{"compound": "ScRuB", "space_group": "No. 157", "system": "neutral V_Sc, 27-atom cell, from the pure elements", "method": "PBEsol", "ΔEf [eV]": 5.0}
{"compound": "Sr₃CrN₃", "space_group": "No. 176", "system": "In_Cr, 1 in 4", "method": "PW91", "remark": "doubtful: it includes the strain energy of another functional's geometry", "substitution energy E_sub [eV]": 2.8}
{"compound": "1T-chromium ditelluride", "method": "LDA", "remark": "doubtful: it includes the strain energy of another functional's geometry", "ΔEf [eV atom⁻¹]": 0.0}
{"compound": "SnGe₃S₄", "space_group": "No. 6", "method": "rev-vdW-DF2", "volume [Å³/atom]": 22}
{"compound": "Hg2AsI", "space_group": "R3m", "system": "(11-20) surface, 4.4 Å film", "method": "LDA", "average nearest-neighbor distance [Å]": 2.570, "separation of the film's two opposite outermost atomic planes [Å]": 3.184, "shortest interatomic distance d_min [Å]": 2.489}
{"compound": "TiHfCN", "space_group": "R3m", "system": "(11-20) surface, 6.3 Å film", "method": "PBE", "average nearest-neighbor distance [Å]": 2.039, "separation of the film's two opposite outermost atomic planes [Å]": 4.735, "shortest interatomic distance d_min [Å]": 1.981}
{"compound": "Sr₂CoReO₆", "space_group": "No. 87", "method": "PBEsol+U", "highest spin magnetic moment among all atomic sites [μB]": 2.421}
{"compound": "Be3ZnO4", "space_group": "I-42m", "system": "neutral Zn vacancy, under +0.5% of biaxial strain in the (001) plane, 32-atom cell", "method": "PBE0@PBE", "calculated largest eigenvalue gap in the neighborhood of the Fermi level [eV]": 3.725, "calculated HOMO-LUMO gap [eV]": 2.693, "total magnetic moment per cell [μB]": 2, "highest spin magnetic moment among all atomic sites [μB]": 0.287}
{"compound": "NiAs-type SnCu(101̄0)", "system": "14.1 Å film", "method": "LDA", "near-Fermi-level density of states (DOS, window half-width ≈ 0.2 eV) [states/eV per atom]": 0.419}
{"compound": "monoclinic bismuth antimonate", "system": "neutral Bi_Sb, 36-atom cell", "method": "PBE", "average outward displacement of the defect's nearest neighbors [Å]": 0.105, "maximum host-atom displacement [Å]": 0.137}
{"compound": "wurtzite SiGe(101̄0)", "system": "13.6 Å film, hydrogen-capped", "method": "MACE-MPA-0 (machine-learned potential)", "surface energy γ relative to the bulk crystal and gas-phase H₂ [J m-2]": 0.143}
{"compound": "niobium phosphide (NbP)", "space_group": "No. 109", "system": "(110) surface plane, 3.5 Å film", "method": "MS2", "remark": "doubtful: it includes the strain energy of another functional's geometry", "surface energy per unit area [J m-2]": 2.3}
{"compound": "IrCo₃Si₄", "space_group": "No. 146", "system": "Cu_Ir, 1 in 4", "method": "r²SCAN", "unit-cell parameter a [Å]": 6.315, "length of lattice vector c [Å]": 7.794, "⟨d⟩ from the doped site to its 13 NNs [Å]": 2.553, "change in cell volume per atom [%]": -0.766}
{"compound": "Ni₂Cu₅(100)", "space_group": "No. 12", "system": "12.4 Å film", "method": "r²SCAN", "WF [eV]": 4.6}
{"compound": "CaLi₂", "space_group": "No. 141", "system": "La_Ca, 1 in 8", "method": "PBEsol+D3(BJ)", "remark": "doubtful: it includes the strain energy of another functional's geometry", "substitution energy E_sub [eV]": 0.7}
{"compound": "CoWP(010)", "space_group": "No. 62", "system": "5.6 Å film", "method": "r²SCAN", "WF [eV]": 4.9}
{"compound": "MnP-type palladium monosilicide", "space_group": "No. 62", "method": "PBE", "near-Fermi-level density of states (DOS, window half-width ≈ 0.2 eV) [states/eV per atom]": 0.239}
{"compound": "CsK₃Ag₂SbBi", "space_group": "No. 6", "method": "r2SCAN+rVV10", "calculated energy gap [eV]": 1.1}
{"compound": "GaInO₃", "space_group": "No. 8", "method": "PBEsol", "volume [Å³/atom]": 12, "experiment": "GaInO3 (P63/mmc): volume 11.42 Å³/atom (diffraction)"}
{"compound": "chromium sulfide bromide (CrSBr)", "space_group": "No. 59", "system": "2D sheet, 2 layers", "method": "SCAN", "net magnetization [Bohr magnetons per atom]": 1.0}
{"compound": "Ge₃Sb₂SeS₂Te₃", "space_group": "No. 8", "method": "r²SCAN", "ΔEf [eV atom⁻¹]": -0.1}
{"compound": "MoAsBr", "space_group": "R3m", "system": "sheet, 4 layers", "method": "PBE+D3(BJ)", "average nearest-neighbor distance [Å]": 2.572, "height difference Δz between the highest and lowest atoms [Å]": 23.09, "average spacing between adjacent layers [Å]": 6.519}
{"compound": "In₂SbAs", "space_group": "No. 8", "method": "PBEsol", "shortest interatomic distance d_min [Å]": 2.624}
{"compound": "Fe₂PtNi", "space_group": "No. 47", "method": "WC", "near-Fermi-level density of states (DOS, window half-width ≈ 0.2 eV) [states/eV per atom]": 0.603, "average band velocity magnitude at EF [10⁵ m/s]": 4.272, "spin polarisation near the Fermi level [%]": -46.34, "highest spin magnetic moment among all atomic sites [μB]": 2.780}